DFT results

formula, symmetry, system, lab value, method, remark, result
Ge3Si3N8, "C2, #5", "indium-for-silicon substitution (In(Si)) (site 1 of 2), substituted fraction x = 1/6", -, PET-OMat-S (machine-learned potential), -, substitution energy 3.76 eV
Y3InGa3AlN8, C222, -, -, PBEsol, -, mean distance from Ga to its 6 nearest neighbours 2.226 Å
PtSb2, "P-3m1, #164", "(10-10)-oriented surface, 6.9-Å-thick slab", -, r2SCAN, -, density of states within about 0.2 eV of the Fermi level 0.617 states/eV per atom
GeSi7, R3, "As substituting for Ge, 1 in 4", -, PBEsol, -, density of states within about 0.4 eV of the Fermi level 0.196 states/eV per atom
SnGe15, "P3m1, #156", "aluminum-for-germanium substitution (Al(Ge)) (site 5 of 15), substituted fraction x = 1/45", -, PBE, -, computed gap between filled and empty levels 0.000 eV
GeS2, "Ibam, #72", "neutral vacancy on the sulfur sublattice (V(S)), -2.4% biaxial strain in the (001) plane, 36-atom supercell", undoped GeS2 (phase not stated): band gap 3.4 eV, rVV10, -, computed widest gap near the Fermi level 0.984 eV; computed gap between filled and empty levels 0.984 eV
BiAs2SbSe3Te3, -, sheet, -, PBEsol, -, mean distance to the nearest neighbour 2.741 Å; height between the outermost atoms 7.059 Å; lattice constant a 4.025 Å; lattice constant b 7.046 Å; mean distance from Bi to its 6 nearest neighbours 3.009 Å; mean distance from As to its 6 nearest neighbours 2.854 Å
MnPSe3, "R-3, #148", -, -, HSEsol, not the ground state, magnetic moment 1.00 μB/atom
HfZrTiN3, "P3m1, #156", "molybdenum-for-titanium substitution (Mo(Ti)), +3% biaxial strain in the (0001) plane, 1/4 doping", -, LDA, -, density of states within about 0.4 eV of the Fermi level 0.359 states/eV per atom
CsHgF3, "P4/mmm, #123", "neutral vacancy on the mercury sublattice (V(Hg)), -1.2% biaxial strain in the (001) plane, 30-atom supercell", -, LDA, "doubtful: the moment doesn't fit the electron count, so bands are partly filled on this k-mesh", net spin moment of the cell 0.705 μB; largest spin moment on one atom 0.069 μB
Ta2NbRu3, P4/mmm, "(110) surface, 8.7 Å film", -, PBE, -, surface energy 2.23 J/m2
ZnO, F-43m, "neutral O vacancy, 32-atom cell", "undoped ZnO (zinc blende, F-43m): band gap 3.27 eV", PBE0@PBE, -, computed widest gap near the Fermi level 3.326 eV; computed gap between filled and empty levels 3.326 eV
Pb2ZrTiO6, "Amm2, #38", "(010)-oriented surface, 12.0-Å-thick slab", -, PBEsol, -, mean distance to the nearest neighbour 2.033 Å; distance between the film's outermost nuclei 11.65 Å; shortest distance between two atoms 1.757 Å
kappa-phase Hf9W4S, -, "neutral sulfur self-interstitial (S(i)), 28-atom simulation cell", -, PBEsol, -, largest shift of a host atom 0.163 Å
In, -, "(110) slab, thickness ≈ 10 Å, Au substituted for the outermost In", -, PBEsol, -, mean distance to the nearest neighbour 2.731 Å; height between the outermost atoms 6.688 Å; distance from a replaced site to the nearest atom of the rest of the film 2.731 Å
otavite (CdCO3), R-3c, -, "a = 4.96, c = 16.33 Å (G0_1 type)", r2SCAN, -, lattice constant a 4.964 Å; lattice constant c 16.28 Å
C15 CaNi2, Fd-3m, "neutral Ca-on-Ni antisite, 24-atom cell", -, PBE, -, density of states within about 0.4 eV of the Fermi level 0.712 states/eV per atom
VNiF, "R3m, #160", "(11-20)-oriented surface, 5.2-Å-thick slab", -, LDA, -, work function 4.61 eV
B2 GdCd, -, -, -, PET-OMat-S (machine-learned potential), -, volume 27.2 Å³/atom
K8SnPbI12, "P2/m, #10", -, -, PET-OMat-S+D3(BJ) (machine-learned potential), -, shear modulus (Hill average) 6.63 GPa; Young's modulus (Hill average) 17.04 GPa; highest zone-centre vibration of the computed cell 140.9 cm⁻¹; energy of mixing from K4PbI6 and K4SnI6 in the Pbam structure 0.030 meV/atom; Poisson's ratio (Hill average) 0.286; longitudinal speed of sound in a polycrystal 2.336 km/s
InB2P3, "Imm2, #44", "(100)-oriented surface, 3.4-Å-thick slab", -, PET-OMAD-S (machine-learned potential), -, surface energy 0.87 J/m2
body-centered cubic Pb, -, -, Pb (Fm-3m): volume 30.33 Å³/atom (diffraction), LDA, -, volume 29.6 Å³/atom
Rb2K3Cl5, C2/m, -, -, PET-MAD-S 1.6 (machine-learned potential), -, volume 28.3 Å³/atom
Ni3O4, Fd-3m, -, -, PBEsol, -, density of states within about 0.4 eV of the Fermi level 0.625 states/eV per atom
Ru2CoPtAl4, "P4/mmm, #123", "(110)-oriented surface, 8.4-Å-thick slab", -, PBEsol, -, work function 4.91 eV
InGaAl3As5, "Imm2, #44", -, -, PBEsol, -, lowest optical phonon at the zone centre (negative if imaginary) 50.81 cm⁻¹
AlB2-type LuB2, "P6/mmm, #191", "(11-20)-oriented surface, 9.6-Å-thick slab", -, r2SCAN, -, surface energy 2.63 J/m2
SnZnSe2, "R3m, #160", "atomically thin sheet, 1-layer", -, PBE+D3(BJ), -, cleavage energy 0.37 J/m2
FeSi-type RuSi, P213, "(001) surface, 4.7 Å film", -, PBE, -, work function 4.50 eV
Ca2GaSn, "Amm2, #38", "(010)-oriented surface, 4.5-Å-thick slab", -, PBE, doubtful: it includes the strain energy of another functional's geometry, surface energy 0.76 J/m2
SnSi11, "P-4m2, #115", "neutral vacancy on the silicon sublattice (V(Si)) (site 5 of 6), 24-atom simulation cell, Sn-rich chemical potentials", -, PW91, doubtful: it includes the strain energy of another functional's geometry, formation energy 2.92 eV
HgZnS2, "R3m, #160", -, -, PBE, -, lattice constant a 4.027 Å; lattice constant c 40.05 Å